Calculated properties

[GGA-PBEsol] InSb in Immm, #71: lattice parameter a = 3.180 angstrom, b = 5.581 angstrom, c = 6.012 angstrom, volumetric mass density = 7.364 g/cm^3, average nearest-neighbor distance = 3.006 angstrom [lab value: a = 3.18 Å (synchrotron X-ray diffraction, on the paper's own axes); InSb (F-43m): density = 5.78 g/cm³ (300 K)]
[GGA-PBEsol] NbP in I4_1md, #109, -0.5% biaxial strain in the (001) plane: lattice parameter a = 3.304 angstrom, c = 11.36 angstrom, volumetric mass density = 6.638 g/cm^3, average nearest-neighbor distance = 2.516 angstrom, smallest first-neighbour distance of niobium = 2.516 angstrom, longest Nb–X distance (X = first-shell neighbor) = 2.518 angstrom [lab value: unstrained NbP (NbP type, room-temperature phase, I41md): a = 3.325, c = 11.38 Å; unstrained NbP (tetragonal, I41md): density = 6.5 g/cm³ (298 K)]
[GGA-PBE] ordered In0.5Ga0.25Al0.25As in P3m1, #156: volumetric mass density = 4.888 g/cm^3, average nearest-neighbor distance = 2.553 angstrom, lattice parameter a = 4.205 angstrom, c = 13.89 angstrom, average nearest-neighbor distance at the 4-coordinate As site = 2.586 angstrom
[GGA-PBEsol] HfZrNi2Si4 in Pm: average DOS within approximately ±0.2 eV of the Fermi level = 0.280 states/eV per atom
[GFN1-xTB (tight binding)] Ni2CoIrSi4 in Pm, #6, -1.2% biaxial strain in the (001) plane (remark: doubtful: it relaxed to a cell whose proportions differ from the given one's by over 8%): strain energy per atom = 2.260 meV atom⁻¹, half-trace of the in-plane stress tensor (compression negative) = -2.422 GPa
[PET-OMat-S (machine-learned potential)] MoFeB in Fmmm: mean atomic volume = 10.8 Å³/atom
[SevenNet-0 (machine-learned potential)] Ag4Li2O3 in P-3m1, #164, at 4 GPa: mean atomic volume = 13.0 Å³/atom
[GGA-PBE] PbGa in I-4m2: lattice parameter a = 5.722 angstrom, c = 3.230 angstrom, volumetric mass density = 8.698 g/cm^3, average nearest-neighbor distance = 2.973 angstrom, shortest Pb–X distance (X any atom) = 2.973 angstrom
[PBE+D3(BJ)] ZnPbI4 in P3m1, #156, +1.2% biaxial strain in the (0001) plane: lattice parameter a = 4.273 angstrom, c = 13.87 angstrom, volumetric mass density = 5.906 g/cm^3, average nearest-neighbor distance = 3.058 angstrom, smallest first-neighbour distance of lead = 3.203 angstrom, longest Pb–X distance (X = first-shell neighbor) = 3.204 angstrom
[r²SCAN] V4KO9 in Pmn2_1, #31: magnetization M = 0.21 μB/atom
[PBE+D3(BJ)] ordered MoS1.5Se0.5 in Pm, #6: volumetric mass density = 5.713 g/cm^3, average nearest-neighbor distance = 2.420 angstrom, lattice parameter a = 5.510 angstrom, b = 3.184 angstrom, c = 6.350 angstrom, β (conventional cell) = 106.7 deg
[GGA-PBEsol] In2NAs in P-4m2: volumetric mass density = 6.250 g/cm^3, average nearest-neighbor distance = 2.325 angstrom, lattice parameter a = 3.908 angstrom, c = 5.543 angstrom, average nearest-neighbor distance at the 4-coordinate N site = 2.244 angstrom
[r²SCAN] Ni3Mn2O8 in C2/m, #12: magnetization M = 0.77 μB/atom
[r²SCAN] Sc4YN5 in C2/m, #12, +2% biaxial strain in the (001) plane: longest N–X distance (X = first-shell neighbor) = 2.396 angstrom, strain perpendicular to the (001) plane = -0.956 %
[HSE06@PBE] Nb2O5 in P2/m: theoretical minimum direct energy gap = 4.307 eV [lab value: Nb2O5 (orthorhombic T-phase, Pbam): band gap = 3.42 eV (powder, UV-vis spectroscopy)]
[SCAN] rock-salt ZrN in Fm-3m: average DOS within approximately ±0.2 eV of the Fermi level = 0.323 states/eV per atom
[GGA-PBEsol] MgCdAlGa3O8 in R3m: electron band mass = 0.26 m0
[GGA-PBE] MnRbTe2 in I-4m2, #119, +3% biaxial strain in the (001) plane: average DOS within approximately ±0.2 eV of the Fermi level = 0.445 states/eV per atom, average Fermi velocity = 3.740 10⁵ m/s, degree of spin polarisation around EF = 99.89 %, maximum site-projected spin moment = 3.664 Bohr magnetons
[GGA-PBEsol] FeMn2AuO4 in Pmmm, #47: average DOS within approximately ±0.2 eV of the Fermi level = 0.768 states/eV per atom, degree of spin polarisation around EF = -45.37 %, maximum site-projected spin moment = 4.102 Bohr magnetons
[GGA-PBEsol] rock-salt PbSe in Fm-3m, #225, +1.6% uniaxial strain along [110], other dimensions held: theoretical bandgap = 0.15 eV [lab value: unstrained PbSe (Fm-3m): band gap = 0.27 eV (approximate)]
[HSE06@PBE] gamma-GaSe, +2% biaxial strain in the (0001) plane: theoretical minimum direct energy gap = 1.107 eV [lab value: unstrained GaSe (R3m): band gap = 2.0 eV]
[GGA-PBEsol] RuMoV2 in Fm-3m, #225: mean atomic volume = 13.5 Å³/atom
[rev-vdW-DF2] orthorhombic PdS2 in Pbca, -1.5% biaxial strain in the (001) plane: mean atomic volume = 19.0 Å³/atom [lab value: unstrained PdS2 (Pbca): volume = 18.99 Å³/atom (diffraction)]
[PET-OMat-S (machine-learned potential)] PdNi in Pm-3m: mean atomic volume = 13.2 Å³/atom